How well do first-principles methods describe α-SnSe?

Debye temperature
- calculated, r2SCAN+rVV10: 197 K
- measured: 210 K (orthorhombic, 80 K)
- measured: 189 K (polycrystal, calorimetric, T^3 term of the low-temperature heat capacity)
- measured: 188 K (orthorhombic distorted rock salt, 300 K)

Bulk modulus
- calculated, DFT (PBE): 23.1 GPa
- calculated, PBE0: 24.3 GPa
- calculated, MS2: 33.8 GPa
- calculated, DFT (r2SCAN): 24 GPa
- calculated, r2SCANh: 23.7 GPa
- calculated, vdW-DF2, Reuss's bound, as under hydrostatic pressure: 16.3 GPa
- calculated, rev-vdW-DF2: 29.65 GPa
- calculated, rVV10: 29.3 GPa
- calculated, DFT (LDA): 39.15 GPa
- calculated, vdW-DF2: 17.6 GPa
- calculated, optB88-vdW, Reuss's bound, as under hydrostatic pressure: 26.7 GPa
- calculated, DFT (PBEsol): 36.7 GPa
- calculated, vdW-DF3-opt2: 31.8 GPa
- calculated, PBE0, Reuss's bound, as under hydrostatic pressure: 22.3 GPa
- measured: 39.8 GPa (GeS-type orthorhombic (Phase I), powder, 300 K, EOS fit to synchrotron XRD P-V data)
- measured: 31.1 GPa (alpha-SnSe, GeS type, orthorhombic Pnma, synchrotron powder XRD in DAC)

Lattice thermal conductivity at 300 K
- calculated, r2SCAN+rVV10: 1.7 W/(m K)
- calculated, Boltzmann equation in r2SCAN+rVV10: 1.75 W/(m K)
- measured: 0.65 W/(m K) (thermal conductivity, polycrystal, 300 K, total)
- measured: 0.02 W/(cm K), or 2 W/(m K) (thermal conductivity, orthorhombic distorted rock salt, 300 K)
- measured: 1 W/(m K) (thermal conductivity, polycrystal, 300 K, total)